DFT results

We ran PBEsol on NiV2As in P21/m and found that its calculated bandgap energy is 0.00 eV.
We ran SevenNet-0 (machine-learned potential) on Ga2Ag2ScSr in P-3m1 (+1.5% uniaxial strain along [0001]) and found that its energy difference ΔE with respect to the unstrained lattice is 0.687 meV atom⁻¹ and its axial stress under uniaxial loading (tensile positive) is 0.630 GPa.
When Li2SiTeO6 in R3 is calculated with LDA, the CBM effective mass is 0.67 mₑ.
We ran HSE06 on Pt2RhNiMg4Sb4 in I222 and found that its calculated bandgap energy is 0.00 eV.
When AlAgU in P63/mmc is calculated with SevenNet-l3i5 (machine-learned potential), the G_H is 49.98 GPa, the isotropic Young's modulus in the Voigt–Reuss–Hill (VRH) scheme is 127.6 GPa, the second-order elastic constant C11 is 160.2 GPa, the second-order elastic constant C12 is 74.59 GPa, the second-order elastic constant C13 is 54.58 GPa and the second-order elastic constant C33 is 170.3 GPa.
When LaCoO3 in Imma is calculated with HSE06, the largest single-site spin moment (m_max) is 0.045 μB.
We ran HSE06 on Cu8Au in I4/mmm and found that its calculated bandgap energy is 0.00 eV.
We ran r2SCAN on B6PBi3Sb2 in P3m1 (+2.4% uniaxial strain along [1-100]) and found that its volume per atom is 18.6 Å3/atom.
We ran HSE06 on Cr2Se2ClI in Pmm2 (+3% biaxial strain in the (001) plane, other dimensions held) and found that its calculated bandgap energy is 0.95 eV.
We ran TM on Pd3Hf in Pm-3m and found that its volume per atom is 15.6 Å3/atom. Experimentally, Pd3Hf (P63/mmc) has a volume of 15.57 Å³/atom (diffraction).
When Mn4Ti6ZrHf in I4/mmm (at 15 GPa) is calculated with PBEsol, the volume per atom is 13.6 Å3/atom.
When Sr4As2O in I4mm is calculated with MACE-MPA-0 (machine-learned potential), the bulk modulus K is 48 GPa.
We ran HSE06 on Ga2In5P6As in R3m and found that its calculated minimum direct energy gap is 0.949 eV.
When InWOBr4 in C2/m (-4.5% biaxial strain in the (100) plane) is calculated with BEEF-vdW, the average DOS within approximately ±0.2 eV of the Fermi level is 0.802 states/eV per atom.
We ran HSE06 on ScCo2O6 in P-31m (on the lattice of Co2BiO6) and found that its total magnetic moment per atom is 0.33 μB per atom.
We ran r2SCAN on PbMoO4 in I41/a (at 16 GPa) and found that its CBM effective mass is 0.92 mₑ.